Simulation summary

Q: What does r²SCAN give for AgEuFr2F6 [Fm-3m]?
A: The convex hull distance ΔE_hull is 0.0 meV per atom, the density is 6.66 g/cm³ and the formation energy with SOC is -2.987 eV per atom.

Task: estimate the HSE result for Cu5Ca4O10 [Cmme].
Answer: largest unsigned sphere-projected magnetic moment among copper sites 0.70 Bohr magnetons and largest unsigned sphere-projected magnetic moment among oxygen sites 0.14 Bohr magnetons

Task: estimate the r2SCAN+U result for Ni2ScSbO6 [R3].
Answer: Curie temperature 42 K, mean-field critical temperature 60 K, Weiss temperature -63 K and total magnon bandwidth W_mag 16 meV
Experiment gives it a Curie-Weiss temperature of -120 K (from the magnetic susceptibility, on a powder).

Q: What does r²SCAN give for SrNiSn [C2/m]?
A: The DOS(EF) is 0.61 per eV per atom.

Task: estimate the r²SCAN result for Sc6Co2Sb [Immm].
Answer: average partial charge on scandium by Bader partitioning 1.13 e, average partial charge on cobalt by Bader partitioning -2.34 e and average partial charge on antimony by Bader partitioning -2.13 e

Task: estimate the r2SCAN+rVV10 result for SrCaY2Se4 [P2/m].
Answer: luminous transmittance of a 10 nm thick film 88 %, spectral extent of optical hyperbolicity 0.00 eV and interband ε2 averaged over 800–2500 nm 3.1

Task: estimate the HSE result for NdBiP2O8 [I-4m2] (remark: 4f levels left out).
Answer: theoretical energy gap 6.17 eV

Q: What does r²SCAN give for Y3PdCu2 [P4/mmm]?
A: The volume-specific absorption cross-section σ_abs/V of a small sphere in H₂O (400–700 nm) is 31 μm²/μm³ and the volume-specific absorption cross-section σ_abs/V of a small sphere in H₂O (700–1350 nm) is 6.3 μm²/μm³.

Q: What does r²SCAN give for InRb2At6O18 [R-3]?
A: The formation enthalpy is -0.67 eV per atom.

Q: What does r²SCAN give for LaYMn4Si4 [P4/mmm]?
A: The second-order elastic constant C11 is 178 GPa, the second-order elastic constant C12 is 38.1 GPa, the second-order elastic constant C13 is 49.5 GPa, the second-order elastic constant C33 is 169 GPa, the second-order elastic constant C44 is 75.8 GPa and the second-order elastic constant C66 is 64.2 GPa.

Task: estimate the r2SCAN+rVV10 shifted to the HSE06 gap result for LiCs2AsI6 [Fm-3m].
Answer: n(0) 2.38, electronic contribution to the dielectric constant 5.68, refractive index n (λ = 589 nm) 2.73, photon energy at which the direct absorption coefficient reaches 1 μm⁻¹ 2.49 eV, theoretical optical absorption onset relative to Eg 0.36 eV and photon energy at which the direct absorption coefficient reaches 10 μm⁻¹ 2.62 eV

Q: What does r²SCAN give for PaCsTeO6 [Imma]?
A: The CBM effective mass is 2.00 m_0.